* InSnSb(112̄0) surface in P3m1, No. 156, t_film = 6.4 Å: DFT (LDA) (remark: doubtful: it includes the strain energy of another functional's geometry) surface energy 0.46 J/m²
* Zr2AlC in R-3m: MACE-MPA-0 (machine-learned potential) volume per atom 17.1 Å³/atom
* HfZr₂B₆ in P3̄1m, No. 162, neutral vacant zirconium site (VZr), calculated in a cell of 27 atoms: DFT-PBEsol electronic DOS in a window of about ±0.4 eV centered on the Fermi energy 0.180 states/eV per atom
* TaMoSe₄ in Pmma, No. 51, two-dimensional crystal, thickness of 2 layers: vdW-DF2 work function 5.89 eV
* magnesium orthosilicate (Mg₂SiO₄) in P3̄m1, No. 164, zirconium at the magnesium position (ZrMg) (site 1 of 2), on 1 of 8 sublattice sites: DFT (r2SCAN) substitution energy E_sub 2.35 eV
* PdCuAsO in P4/nmm, neutral Pd-on-Cu antisite, 32-atom cell: hybrid DFT (HSE06) electronic DOS in a window of about ±0.4 eV centered on the Fermi energy 0.323 states/eV per atom
* AlB2-type magnesium diboride: optB86b-vdW computed band gap 0.00 eV [experiment: band gap = 0 eV (a metal, no gap)]
* ilmenite-type zinc metagermanate in R3̄, No. 148, copper at the zinc position (CuZn), on 1 of 8 sublattice sites: DFT (r2SCAN) substitution energy E_sub 2.50 eV
* GaAlP2 in P21/m, (001) surface, 6.4 Å film: DFT (r2SCAN) surface energy 0.73 J/m²
* InAt₃ in C2/m, No. 12, two-dimensional crystal, 1L nanosheet: HSE06+D3 electron affinity χ 4.14 eV
* TiWP₂ in P3̄m1, No. 164, neutral titanium self-interstitial (Tiᵢ), calculated in a cell of 36 atoms: AM05 electronic DOS in a window of about ±0.4 eV centered on the Fermi energy 0.477 states/eV per atom
* MgCd₃SeTe₃ in Amm2, No. 38, arsenic at the selenium position (AsSe), on 1 of 4 sublattice sites: PET-OMAD-S (machine-learned potential) substitution energy E_sub 1.45 eV